With r2SCAN, we obtain for WRu₂Ge (P4/mmm, No. 123) a density of states within about 0.2 eV of the Fermi energy of 0.600 states/eV per atom, a Fermi velocity averaged over the Fermi surface of 5.163 10⁵ m/s, an intraband plasma frequency ωp (isotropic average) of 6.404 eV, an ωp (basal plane) of 7.039 eV, a Drude plasma energy ħω_p along the c axis of 4.893 eV and a ρ0λ averaged over transport directions of 7.997 10⁻¹⁶ Ω m².
Calculations on SrRh2B2N (I4/mmm) with PBEsol yield a density of states within about 0.2 eV of the Fermi energy of 0.262 states/eV per atom, a Voigt–Reuss–Hill shear modulus of 76.32 GPa, an aggregate Young's modulus Y (VRH) of 202.1 GPa, an elastic modulus C11 of 248.8 GPa, an elastic modulus C12 of 183.7 GPa and an elastic modulus C13 of 130.2 GPa.
With MVS, we obtain for SnMoS₂Te₂ (P-6m2, No. 187) a theoretical lowest direct band-gap energy E_dir of 0.783 eV.
With r²SCAN+D4, we obtain for KNa₅H₄F₂ (Cmmm, No. 65) a static εr of 10.3.
With r²SCAN+D3(BJ), we obtain for SrHfNb₂O₈ (P-3m1, No. 164) a ΔHf of -3.14 eV atom⁻¹.
Calculations on ZrTaSeTe3 (P3m1) (-0.5% biaxial strain in the (0001) plane) with HISS+SOC yield a density of states within about 0.2 eV of the Fermi energy of 0.393 states/eV per atom.
Calculations on CsTl₂InCl₆ (R3, No. 146) with r2SCAN yield a direction-averaged hole mass mh (harmonic mean) of 2.634 mₑ.
Calculations on Nb2VMo (C2) with SOGGA yield a theoretical band gap of 0.00 eV.
Calculations on As₂SeSCl₂ (Pm, No. 6) with HSE06+D3(BJ) yield a theoretical band gap of 1.53 eV.
Calculations on W₃MoS₃Se₅ (P3m1, No. 156) (biaxial ε∥ = -2%, (0001) plane) with rVV10 (remark: without LO-TO splitting) yield a highest-frequency Γ mode without LO–TO splitting of 402 cm⁻¹.
Calculations on Ti3Mn (Immm) with r2SCAN yield a volumetric mass density of 5.442 g/cm^3, a mean nearest-neighbour distance of 2.506 angstrom, a lattice parameter along the a axis of 3.047 angstrom, a b of 4.439 angstrom, a unit-cell edge length c of 8.957 angstrom and an average Mn-site bond length (8 nearest neighbors) of 2.568 angstrom.
Calculations on B2NP (P-4m2) with LDA yield a theoretical band gap of 0.48 eV.
Calculations on BeZn3S4 (P-43m) with PET-OMat-S (machine-learned potential) yield a volume per atom of 18.6 Å3/atom.
With HSE06, we obtain for Cu₄Si₂Te₅S (Cm, No. 8) a ΔHf of -0.20 eV atom⁻¹.
Calculations on HfSn₂S₄Se₂ (P-3m1, No. 164) with LDA yield a direction-averaged hole mass mh (harmonic mean) of 0.414 mₑ.
With PBEsol, we obtain for NaAuS₂ (C2/m, No. 12) a bulk elastic modulus of 36 GPa.
Calculations on Na₂AlF₅ (P4/mmm, No. 123) with r2SCAN yield an effective mass of electrons of 0.61 mₑ.
With HSE06, we obtain for SrCa₃S₄ (P4/mmm, No. 123) a frequency of the lowest Γ-point optical mode (negative values denote imaginary frequencies) of 75.51 cm⁻¹.
With PBEsol, we obtain for Co₃PdMn₄ (Im-3m, No. 229) (lattice fixed to that of Co₃NiMn₄) a net magnetization of 2.08 μB/atom.
As measured, unstrained H4NBr (P4/nmm) has a volume of 11.70 Å³/atom (diffraction). Calculations on gamma-H₄NBr (ε_[100] = +1.5%, uniaxial) with PBEsol+D3 yield a volume per atom of 9.9 Å3/atom.
Calculations on MgHg₂Zn₂Se₅ (I-4m2, No. 119) with PBEsol yield a bulk elastic modulus of 55 GPa.
With WC, we obtain for ZrAgIn (F-43m) a volume per atom of 22.2 Å3/atom.
Calculations on HfAl₂Mn₃ (P4/mmm, No. 123) with LDA (remark: doubtful: it relaxed to a cell whose proportions differ from the given one's by over 8%) yield a volume per atom of 13.1 Å3/atom.
Calculations on HgCdSSe (R3m) with HLE16 yield a theoretical lowest direct band-gap energy E_dir of 0.962 eV.